First-principles data

HSE06 + spin-orbit coupling run on InAuBa₂O₄ [P4/mmm], electron carriers finished: Seebeck coefficient (1e+18 cm⁻³ doping, 600 K) = -647 μV/K, Seebeck coefficient (1e+19 cm⁻³ doping, 600 K) = -449 μV/K, Seebeck coefficient (1e+20 cm⁻³ doping, 600 K) = -256 μV/K, Seebeck coefficient (1e+21 cm⁻³ doping, 600 K) = -91 μV/K
DFT (r2SCAN) run on AlGeO₃ [P3̄1m], evaluated at temperature T = 300 K finished: lattice thermal conductivity along the a axis = 50 W/m-K, lattice thermal conductivity along the b axis = 50 W/m-K, phonon thermal conductivity parallel to c = 33 W/m-K
DFT (r2SCAN) run on BaSr2GaO4F [I4/mcm], at 600 K finished: lattice thermal conductivity along the a axis = 1.6 W/m-K, lattice thermal conductivity along the b axis = 1.6 W/m-K, phonon thermal conductivity parallel to c = 1.7 W/m-K
DFT (r2SCAN) run on half-Heusler MgAuSn [F-43m] finished: pressure coefficient dω/dp of the highest optical phonon = 5.5 cm-1/GPa, −d ln ω_max/d ln V = 2.12, minimum of −∂ln ω_i/∂ln V over modes with ω_i ≥ 50 cm-1 = 2.12, K_0 = 80 GPa
r2SCAN+rVV10 run on Sn₄Bi₂Se₇ [C2/m] finished: rms atomic displacement of bismuth per Cartesian direction at 298 K = 0.125 Å, rms atomic displacement of tin per Cartesian direction at 298 K = 0.128 Å, rms atomic displacement of selenium per Cartesian direction at 298 K = 0.127 Å
DFT (r2SCAN) run on orthorhombic Ti₃Bi₄O₁₂ [Aea2] finished: average volume per atom = 13 Å³ per atom; vs measured: Ti3Bi4O12 (Fmmm): volume 12.97 Å³/atom (diffraction)
DFT (r2SCAN) run on GaCuSeS [I2₁2₁2₁] finished: averaged Cu self-IFC = 64 N/m, averaged Ga self-IFC = 161 N/m, averaged Se self-IFC = 155 N/m, averaged S self-IFC = 157 N/m
r2SCAN+rVV10 run on InCdSbTe [R3m], evaluated at temperature T = 300 K finished: median mean free path of heat-carrying phonons = 110 nm, median v_g (heat carriers) = 1.7 km s⁻¹, median lifetime of the phonons responsible for heat conduction = 55 ps
DFT (r2SCAN) run on Be₅Te₃Se₂ [I4̄m2] finished: refractive index n_⊥ for polarisation normal to c = 2.536, refractive index for polarisation parallel to the c-axis = 2.530
r2SCAN and r2SCAN+rVV10 run on BiLa₃S₆ [R3̄] finished: electronic contribution to the dielectric constant = 6.27, ionic permittivity = 11.1, refractive index = 2.50, birefringence Δn = 0.097, reflectivity below the band gap = 0.184, electronic contribution to the polarizability = 44.7 Å³ per formula unit
r2SCAN + spin-orbit coupling run on ZnMgTe₂ [P3m1], hole transport finished: Seebeck coefficient (1e+18 cm⁻³ doping, 300 K) = 439 μV/K, Seebeck coefficient (1e+19 cm⁻³ doping, 300 K) = 254 μV/K, Seebeck coefficient (1e+20 cm⁻³ doping, 300 K) = 126 μV/K, Seebeck coefficient (1e+21 cm⁻³ doping, 300 K) = 34 μV/K
r2SCAN + spin-orbit coupling run on SnTl₂Cl₆ [Fm3̄m], electron carriers finished: Seebeck coefficient (1e+18 cm⁻³ doping, 300 K) = -389 μV/K, Seebeck coefficient (1e+19 cm⁻³ doping, 300 K) = -200 μV/K, Seebeck coefficient (1e+20 cm⁻³ doping, 300 K) = -63 μV/K
DFT (r2SCAN) run on Sm₄O₄Se₃ [Amm2], evaluated at temperature T = 600 K finished: 50% quantile of the κ_L-weighted phonon frequency distribution for a 100 nm grain size = 67 cm^-1, 90% quantile of the κ_L-weighted phonon frequency distribution for a 100 nm grain size = 372 cm^-1
DFT (r2SCAN) run on Ir₂CaSr₃O₉ [P2₁/c], evaluated at temperature T = 300 K finished: phonon frequency below which 50% of the heat is carried = 47 cm^-1, phonon frequency below which 90% of the heat is carried = 87 cm^-1
r2SCAN + spin-orbit coupling run on PtBa₄O₆ [R3̄c], hole transport finished: Seebeck coefficient (1e+18 cm⁻³ doping, 300 K) = 608 μV/K, Seebeck coefficient (1e+19 cm⁻³ doping, 300 K) = 411 μV/K, Seebeck coefficient (1e+20 cm⁻³ doping, 300 K) = 224 μV/K, Seebeck coefficient (1e+21 cm⁻³ doping, 300 K) = 82 μV/K
r2SCAN+rVV10 run on K₂Te₃ [Pnma] finished: averaged K self-IFC = 27 N/m, averaged Te self-IFC = 62 N/m